{"formula": "tetragonal ZrOS", "xc": "DFT-r2SCAN", "net magnetic moment μ [μB per atom]": 0.00}
{"formula": "Ti5Al2C3 MAX phase", "xc": "DFT-PBEsol", "cell volume per atom [A^3/atom]": 12.9}
{"formula": "triclinic Cu16Ga15CrSe24S8", "sg": "P1, #1", "xc": "DFT-r2SCAN", "remark": "the magnetic order is undecided", "largest atomic magnetic moment [Bohr magnetons]": 2.95, "magnetisation μ0M [T]": 0.03, "ferromagnetic stabilization energy relative to the lowest competing magnetic order [meV per magnetic atom]": -1}
{"formula": "monoclinic Ca5ZnO6", "sg": "C2/m, #12", "xc": "DFT-HSE06", "calculated bandgap [eV]": 5.22}
{"formula": "FeTi2O5", "sg": "C2/c", "xc": "r2SCAN+U", "enthalpy of formation [eV atom⁻¹]": -2.84}
{"formula": "tetragonal VNi6Ge", "sg": "P4/mmm, #123", "xc": "DFT-r2SCAN", "remark": "the magnetic order is undecided", "largest atomic magnetic moment [Bohr magnetons]": 0.16, "magnetisation μ0M [T]": 0.03, "spin polarization ratio at the Fermi energy (absolute value) [%]": 26, "ferromagnetic stabilization energy relative to the lowest competing magnetic order [meV per magnetic atom]": 1}
{"formula": "trigonal Sc2AlH2", "sg": "P-3m1, #164", "case": "(10-10) slab", "xc": "DFT-r2SCAN", "surface energy σ [J m-2]": 1.31}
{"formula": "hexagonal Hf6PtAl2", "sg": "P-62m, #189", "xc": "DFT-r2SCAN", "bulk modulus K [GPa]": 130}
{"formula": "cubic Mg3Zr3N", "sg": "Fd-3m, #227", "xc": "r2SCAN+rVV10", "enthalpy of formation [eV atom⁻¹]": -0.52}
{"formula": "monoclinic K2Pb2Te3", "sg": "C2/c, #15", "case": "(20-1) slab", "xc": "r2SCAN+rVV10", "remark": "perhaps lowered by a distortion", "surface energy σ [J m-2]": 0.26}
{"formula": "monoclinic Hg2BeTe3", "sg": "Cc, #9", "xc": "r2SCAN+rVV10", "Wulff shape flatness": 1.1, "Wulff shape sphericity Ψ": 0.90}
{"formula": "orthorhombic V3GaC", "sg": "Cmcm, #63", "xc": "DFT-r2SCAN", "bulk modulus K [GPa]": 195}
{"formula": "orthorhombic Ru2Ge", "sg": "Pnma, #62", "case": "(210) slab", "xc": "DFT-r2SCAN", "H2O adsorption energy (r2SCAN) [eV]": -0.52, "NH3 adsorption energy (r2SCAN) [eV]": -0.99, "H2O adsorption energy minus NH3 adsorption energy with the r2SCAN meta-GGA functional [eV]": 0.461}
{"formula": "cubic Sr3Sn", "sg": "Pm-3m, #221", "xc": "DFT-r2SCAN", "net magnetic moment μ [μB per atom]": 0.00}
{"formula": "cubic Nb6InBi", "sg": "Pm-3, #200", "case": "neutral vacancy on the In sublattice, In-rich", "xc": "r2SCAN+rVV10", "E_f [eV]": 4.19}
{"formula": "SrTi2O5", "sg": "Cmcm", "xc": "r2SCAN (on a learned potential's structures, which DFT didn't relax again where its forces were small, with any size correction from that potential's own relaxations)", "remark": "here with no correction for the supercell's size", "3D O vacancy migration barrier [eV]": 1.55}
{"formula": "YIrZn2", "sg": "Cmcm", "xc": "DFT-r2SCAN", "shear modulus [GPa]": 31, "Young's modulus of elasticity [GPa]": 83}
{"formula": "langasite-type La3Ga5SnO14", "xc": "DD-RSH-CAM with spin-orbit coupling", "calculated Eg^dir − Eg (DD-RSH-CAM) [eV]": 0.09}
{"formula": "Na2GeSe3", "sg": "P21/c", "measured": "band gap = 2.6 eV (absorption edge in optical transmission)", "xc": "DFT-HSE06", "calculated bandgap [eV]": 2.66}
{"formula": "orthorhombic ZrZnIn", "sg": "Cmmm, #65", "xc": "DFT-r2SCAN", "net magnetic moment μ [μB per atom]": 0.00}
{"formula": "Hf2CoIn", "sg": "Fm-3m", "case": "(331) surface", "xc": "r2SCAN+rVV10", "surface energy σ [J m-2]": 1.85}
{"formula": "orthorhombic Hf2Al3", "sg": "Fdd2, #43", "xc": "DFT-PBEsol", "enthalpy of formation [eV atom⁻¹]": -0.43}
{"formula": "LaNiAsO", "sg": "P4/nmm", "case": "(102) surface, slab: large", "xc": "RPBE", "RPBE ΔE_ads(*H) [eV]": 0.22, "RPBE ΔE_ads(*S) [eV]": -0.637, "difference in energy of adsorption (H minus S) at the GGA-RPBE level [eV]": 0.85}
{"formula": "hexagonal Sc10Sn3Te3", "sg": "P-62m, #189", "xc": "DFT-r2SCAN", "bulk modulus K [GPa]": 74}
{"formula": "orthorhombic Sm2Ir2Cd", "sg": "Immm, #71", "xc": "DFT-r2SCAN", "bulk modulus K [GPa]": 110}
{"formula": "rhombohedral TiNb3O6", "sg": "R-3, #148", "case": "(21-31) slab", "xc": "r2SCAN+rVV10", "surface energy σ [J m-2]": 1.35}
{"formula": "monoclinic Mn24SnSi7O32F16", "sg": "Cm, #8", "xc": "r2SCAN+U", "bulk modulus K [GPa]": 114}
{"formula": "triclinic AuHf6Mo11O48", "sg": "P1, #1", "xc": "r2SCAN+rVV10", "remark": "the magnetic order is undecided", "largest atomic magnetic moment [Bohr magnetons]": 0.84, "magnetisation μ0M [T]": 0.01, "ferromagnetic stabilization energy relative to the lowest competing magnetic order [meV per magnetic atom]": 0.0}
{"formula": "orthorhombic Ca2In", "sg": "Pnma, #62", "measured": "volume = 32.53 Å³/atom (diffraction)", "xc": "DFT-r2SCAN", "cell volume per atom [A^3/atom]": 32.0}
{"formula": "defect chalcopyrite ZnGa2Te4", "sg": "I-4", "measured": "density = 5.67 g/cm³ (defect chalcopyrite, structure type marked uncertain)", "xc": "DFT-r2SCAN", "mass per unit volume [g/cm³]": 5.51, "E_hull (compound itself excluded from the hull) [meV/atom]": -16, "atomization energy per atom [eV atom⁻¹]": 2.79}
{"formula": "MgAl2O4 spinel", "sg": "Fd-3m, #227", "case": "(100) slab", "xc": "DFT-r2SCAN", "valence band maximum below the vacuum level [eV]": 6.53}
{"formula": "monoclinic Bi10Mo3O24", "sg": "C2, #5", "xc": "G0W0 with spin-orbit coupling", "calculated bandgap [eV]": 4.13}